Simulation summary

[MACE-MPA-0 (machine-learned potential)] Ni3Al [Fm-3m], at 12 GPa: mean atomic volume = 11 A^3/atom
[GGA-PBEsol] monoclinic sodium hexafluoroscandate: unit-cell parameter a = 5.573 angstrom, lattice parameter b = 5.813 angstrom, c lattice constant = 9.750 angstrom, density = 2.887 g/cm3, mean nearest-neighbor separation = 2.093 angstrom, β angle of the conventional unit cell = 123.9 deg; vs experiment: a = 5.602 Å (diffraction, on the paper's own axes), density 2.87 g/cm³ (β, X-ray density, X-ray diffraction)
[SevenNet-0 (machine-learned potential)] HfZrB2 [P4/mmm]: C44 = 49.43 GPa, VRH Poisson's ratio = 0.284, polycrystalline P-wave velocity = 5.615 km s⁻¹, transverse sound velocity vt of the polycrystalline aggregate = 3.083 km s⁻¹, Debye characteristic temperature from elastic data = 419.8 K
[GFN1-xTB (tight binding)] Al2InGa3As6 [P31m], +0.8% biaxial strain in the (0001) plane: mean atomic volume = 24 A^3/atom
[GGA-PBE] Sr3MnP3 [Cmce]: unit-cell parameter a = 18.58 angstrom, lattice parameter b = 6.440 angstrom, c lattice constant = 12.32 angstrom
[GGA-PBEsol] Sr2VReS6 [Fm-3m]: DOS within ~0.2 eV of EF = 0.525 states/eV per atom, spin polarisation near the Fermi level = 23.86 %, modulus of rigidity (Hill average) = 29.10 GPa, Young's modulus (Voigt–Reuss–Hill average) = 78.92 GPa, C11 = 123.1 GPa, C12 = 75.36 GPa
[GGA-PBEsol] lanthanum scandate [I4/mcm, no. 140], at a pressure of 7.5 GPa: (V − V0)/V0 = -4.042 %
[SevenNet-0 (machine-learned potential)] Mg5ZnS6 [C2/m], +1% uniaxial strain along [100]: elastic strain energy = 0.528 meV per atom, stress along the uniaxial loading direction (positive for tension) = 0.971 GPa
[r²SCAN] In5GaAs6 [P-4m2]: frequency of the lowest Γ-point optical mode (negative values denote imaginary frequencies) = 40.52 cm-1
[MACE-MPA-0 (machine-learned potential)] boron nitride [Fmm2, no. 42] (remark: doubtful: it includes the strain energy of another functional's geometry): E_form = -1.3 eV atom⁻¹; vs experiment: BN (hexagonal, P63/mmc): formation enthalpy -254.4 kJ/mol (298 K)
[GGA-PBEsol] NbW3Mo2 [Amm2], +2.25% uniaxial strain along [010], other dimensions held (remark: doubtful: the k-mesh, or the interpolation on it, may be too coarse): DOS within ~0.2 eV of EF = 0.448 states/eV per atom
[PBE+D4] In2SeS [P-6m2]: bulk modulus B = 31 GPa